Simulation summary

| formula | symmetry | system | expt. | method | result |
|---|---|---|---|---|---|
| K₆Cl₅Br (110) surface | P2/m | 11.8 Å thick | - | PBE+D3 | electron affinity χ 1.96 eV |
| skippenite (Bi₂Se₂Te) | R3̄m | ultrathin sheet, 2L | bulk Bi2Se2Te (alloy, R-3m): band gap 0.25 eV (ARPES at 10-80 K) | r2SCAN+D3(BJ) | calculated energy band gap 0.98 eV |
| KAgO2 | P21/c | - | - | PBEsol | speed of sound (shear waves, polycrystal) 2.377 km s⁻¹; Debye temperature ΘD from the average sound velocity 320.6 K |
| ordered Zr₀.₅Ti₀.₅Si₂ | Amm2 | - | - | SevenNet-l3i5 (machine-learned potential) | E_f -0.63 eV atom⁻¹ |